InKRb₂Br₄ (P2/m), +1% axial strain in the [001] direction | r2SCAN | lattice parameter a 8.234 Å | unit-cell edge length b 4.782 Å | lattice constant c 8.402 Å | ρ_calc 3.430 g/cc | mean nearest-neighbour distance 3.362 Å | d_min(In–first shell) 3.351 Å
AlTi₄Sb (P1̄) | revTPSS | mean density of states in a window of roughly ±0.4 eV centred on E_F 0.886 states/eV per atom
Al₂ZnCu₄Hf (P4/mmm) | PBEsol | volume per atom 13.7 Å³/atom
B4PAs2Sb (R3m), +1% biaxial strain in the (11-20) plane | MS2 | theoretical direct band gap 2.064 eV
AlW₆Si (Pm3̄) | r2SCAN | theoretical energy gap 0.00 eV
ZnTiMg (P4/nmm), keeping the MgHfZn lattice | HSE06 | theoretical energy gap 0.00 eV
BeZnTeSe (Pmc21) | PBEsol+D3(BJ) | conduction-band effective mass 0.31 mₑ
SiO2 (Cc), +1.6% biaxial strain in the (010) plane, other dimensions held | HISS | theoretical direct band gap 8.412 eV; vs observed: unstrained SiO2 (P42/mnm): optical gap 8.75 eV (single crystal, 290 K, optical absorption threshold)
PtSn₂SSe₅ (P3m1), external pressure of 2 GPa | optB86b-vdW | volume per atom 22.5 Å³/atom
AgZr₄Hf (P4/mmm) | PET-MAD-S 1.6 (machine-learned potential) (remark: without LO-TO splitting) | top zone-centre optical mode 173 cm^-1
hexagonal ZnTe (P6₃mc), +1.5% axial strain in the [112̄0] direction | HSE06 | theoretical direct band gap 2.189 eV; vs observed: ZnTe (P63mc): band gap 2.3 eV (nanostructure, micro-photoluminescence of single nanowires at room temperature)
Ga₂In₂S₅Se (C2) | r2SCAN | m_h* (harmonic average over directions) 0.716 mₑ
HgCd4SSe4 (Imm2) | HSE06 | theoretical direct band gap 1.234 eV
Cu3Au-type TiPt₃ | LDA | average Fermi velocity 2.338 10⁵ m/s
Sc₃RhS₆ (R3̄) | PBEsol (remark: doubtful) | mean clamped-ion dielectric constant 14.88 | mean long-wavelength refractive index 3.858
RuYNaH₆ (F4̄3m), (111) biaxial strain, ε_∥ = -2.4%, ε_⊥ = 0 | PBEsol | static ε_r 11.5
Ba3Zn3AsP2H3 (R3) | SG4 | conduction-band effective mass 0.20 mₑ
zincblende CdS, -0.5% axial strain in the [001] direction | HSE06 | theoretical energy gap 1.89 eV; vs observed: unstrained CdS (zincblende, F-43m): band gap 2.4 eV (300 K, direct)
La2LuAlS6 (R3) | PBEsol | conduction-band effective mass 0.92 mₑ
Fr2Li3I5 (C2/m) | PET-MAD-S 1.6+D3(BJ) (machine-learned potential) | volume per atom 39.0 Å³/atom
CdCu₂SiSeTe₃ (Cm) | r2SCAN | m_h* (harmonic average over directions) 0.217 mₑ
Ag₂Cs₃Cl₂Br₃ (I4/mmm), +2% axial strain in the [110] direction | rev-vdW-DF2 | ΔE vs. the undeformed cell 1.538 meV atom⁻¹ | uniaxial normal stress (compression negative) 0.639 GPa
Sc₂CaSrSb₂O₂ (Pmm2) | PBEsol | volume per atom 23.8 Å³/atom
Fe2Ni3Cu (P4/mmm) | PBEsol | volume per atom 10.8 Å³/atom
Ga₂S₂Se (Imm2) | PBEsol | theoretical energy gap 0.57 eV
η-Ti3N2 (R-3m) | r2SCAN | volume per atom 11.1 Å³/atom
SiC (P42/mnm), +1.6% biaxial strain in the (001) plane | r2SCAN | ε_⊥ (normal to the (001) plane) -0.442 %
Ir₄YLa (F4̄3m) | PBEsol | orientation-averaged ρλ product 32.68 10⁻¹⁶ Ω m² | Hill-averaged Poisson ratio 0.325 | speed of sound (longitudinal, polycrystalline) 4.528 km/s | polycrystalline transverse sound velocity 2.304 km/s | θ_D from elastic constants 292.8 K
AlCdSbS (R3m) | r2SCAN | ΔH_f -0.59 eV per atom
SnZn₂AuLa (I4mm) | WC | volume per atom 21.6 Å³/atom
Sr₃Na₃AsSb₂ (P6̄2m), keeping the Na₃Ba₃AsSb₂ lattice | r2SCAN | frequency of the lowest Γ-point optical mode (negative values denote imaginary frequencies) 64.18 cm^-1
NiFeZr₄ (I422) | LAK | mean density of states in a window of roughly ±0.4 eV centred on E_F 0.980 states/eV per atom